Simulation summary

LaBi3Te6 [R3m] by DFT (r2SCAN) => volumetric mass density 6.80 g/cm^3, decomposition energy (negative if stable) 43 meV per atom, cohesive energy 3.07 eV atom⁻¹
Ni<sub>6</sub>Ce<sub>3</sub>Si<sub>2</sub> [Im-3m] by DFT (r2SCAN) => bulk elastic modulus 107 GPa
VF<sub>3</sub> [R-3c] by r2SCAN+rVV10 => calculated E<sub>gap</sub> 0.5 eV
WLa<sub>2</sub>N<sub>3</sub> [C2/m], neutral nitrogen-site vacancy, under nitrogen-rich conditions by DFT (r2SCAN) => formation enthalpy 2.7 eV
Rh<sub>2</sub>CeAs<sub>2</sub> [P4/nmm], (101)-oriented surface by DFT (r2SCAN) => workfunction 3.2 eV
IrNiCa<sub>2</sub>O<sub>6</sub> [P2<sub>1</sub>/c], (010)-oriented surface by DFT (r2SCAN) => surface energy σ 1.2 J m⁻²
CaPb7Ti8O24 [P4mm] by B3LYP => net spin moment 0.0 Bohr magnetons per atom
WNb<sub>6</sub>Ta<sub>2</sub> [I4/mmm] by DFT (r2SCAN) => volume 18 Å3/atom
Gd<sub>3</sub>Si<sub>2</sub>O<sub>8</sub>Br [Pnma] by DFT (r2SCAN) => average surface energy of the equilibrium crystal shape 1.00 J m⁻², proportion of the equilibrium particle surface occupied by the dominant facet type 32 %, equilibrium morphology flatness 1.07, degree of elongation of the equilibrium particle shape 1.04, Wulff shape sphericity Ψ 0.909, formation energy E<sub>f</sub> of 5 nm NPs -3.272 eV atom⁻¹
1T-HfSe<sub>2</sub> by optB88-vdW => formation energy -1.4 eV atom⁻¹
Cu2ZnSiS4 [Pmn21] by the study of doping limits (r2SCAN+rVV10, against HSE06's band edges) => n-type dopability limit below the conduction-band minimum (CBM) 1.533 eV, Fermi-level limit for hole doping, measured upward from the top of the valence band 0.12 eV
YScS2 [R-3m] by DFT (r2SCAN) => degree of elongation of the equilibrium particle shape 1, equilibrium morphology flatness 1, proportion of the equilibrium particle surface occupied by the dominant facet type 100 %, average surface energy of the equilibrium crystal shape 0.622 J m⁻², formation energy E<sub>f</sub> of 5 nm NPs -2.061 eV atom⁻¹, Wulff shape sphericity Ψ 0.81
FeMgGe [P4/nmm] by DFT (r2SCAN) => maximum local magnetic moment 2.69 Bohr magnetons, magnetic polarization J 0.61 T, absolute spin polarisation at the Fermi level 9 %, lowest energy among non-FM spin configurations, referenced to FM 6 meV per magnetic atom
In<sub>2</sub>Se<sub>2</sub>S [I4<sub>1</sub>md] by r2SCAN+rVV10 => hydrogenic donor ionization energy E<sub>D</sub> 59.8 meV, hydrogenic donor radius 15.5 Å, total (electronic + ionic) dielectric constant ε<sub>0</sub> for screening of a point charge 7.9
BeCd<sub>4</sub>Te<sub>5</sub> [R3m] by r2SCAN+rVV10 => bulk elastic modulus 44 GPa
PbSrO<sub>3</sub> [Imma] by r2SCAN+rVV10 => formation energy -2.0 eV atom⁻¹ [observed: PbSrO3 (Pnma): formation enthalpy -949.4 kJ/mol (powder, 298.15 K, isoperibol solution calorimetry in 6M HCl)]
pyrochlore Sc<sub>2</sub>Si<sub>2</sub>O<sub>7</sub> [Fd-3m], nickel interstitial by r2SCAN, against HSE06's band edges => donor level below the CBM 1.88 eV, distance of the deepest charge transition level from the closer band edge 2.64 eV
TiAg<sub>3</sub>Te<sub>4</sub> [P-43m] by DFT (r2SCAN) => formation energy -0.3 eV atom⁻¹
Cs16Ag7SrNd8Br48 [Fm-3m] by HSEsol => volumetric mass density 4.47 g/cm^3, decomposition energy (negative if stable) 59 meV per atom
rutile SnO<sub>2</sub> [P4<sub>2</sub>/mnm] by DD-RSH-CAM => calculated fundamental gap at the DD-RSH-CAM level 3.81 eV [observed: band gap 3.6 eV (bulk)]
ZrCrMn [Pm] by DFT (r2SCAN) => formation energy 0.0 eV atom⁻¹
Ti2F [R-3m] by DFT (r2SCAN) (remark: the magnetic order is undecided) => maximum local magnetic moment 0.37 Bohr magnetons, magnetic polarization J 0.00 T, absolute spin polarisation at the Fermi level 0.00 %, lowest energy among non-FM spin configurations, referenced to FM -1 meV per magnetic atom
Ga<sub>2</sub>Ag<sub>9</sub>Sr [I4<sub>1</sub>/amd] by r2SCAN, harmonic => lowest optical phonon frequency ω<sub>opt</sub>(Γ) in r2SCAN (< 0 if imaginary) 42 cm⁻¹, largest vibrational wavenumber at the Brillouin-zone centre (r2SCAN, LO shift omitted) 184 cm⁻¹, lowest cell-doubling phonon frequency (r2SCAN, negative if imaginary) 26 cm⁻¹, r2SCAN most negative phonon frequency (0 if no imaginary modes) 0 cm⁻¹, maximum phonon frequency (r2SCAN) 185 cm⁻¹, average phonon frequency ⟨ω⟩ calculated with r2SCAN 101 cm⁻¹
Zn<sub>3</sub>P<sub>2</sub>S<sub>8</sub> [C2] by DFT (r2SCAN) => formation energy -0.5 eV atom⁻¹
Sc5Pt2Sb [I4/mcm] by DFT (r2SCAN) => formation energy -1.0 eV atom⁻¹
Al<sub>2</sub>Fe<sub>3</sub>Ge [P-3m1], (10-12)-oriented surface, slab: large by DFT (r2SCAN) => r²SCAN adsorption energy of H -0.606 eV
C8F8 [I41/a] by hybrid DFT (HSE06) => calculated E<sub>gap</sub> 5.5 eV [observed: C8F8 (fluorographene): optical gap 3.1 eV (fluorinated graphene paper, approximate, optical transmission)]
GaVTiN [P6<sub>3</sub>mc] by DFT (r2SCAN) => volumetric mass density 6.16 g/cm^3, decomposition energy (negative if stable) 29 meV per atom, cohesive energy 5.34 eV atom⁻¹, density of states at the Fermi level 0.33 per eV per atom
Cu<sub>17</sub>Y<sub>2</sub> [R-3m], (02-21)-oriented surface by DFT (r2SCAN) => surface energy σ 1.6 J m⁻²
RhBi<sub>5</sub>Ag<sub>18</sub>Se<sub>18</sub> [P1] by HSEsol => volume 24 Å3/atom
AgGaTe2 [P-4m2] by r2SCAN+rVV10 => modulus of elasticity in shear 16 GPa, modulus of elasticity in tension 44 GPa
Sn<sub>16</sub>In<sub>31</sub>FeSe<sub>16</sub> [P2] by r2SCAN+rVV10 => volumetric mass density 5.47 g/cm^3, cohesive energy 3.16 eV atom⁻¹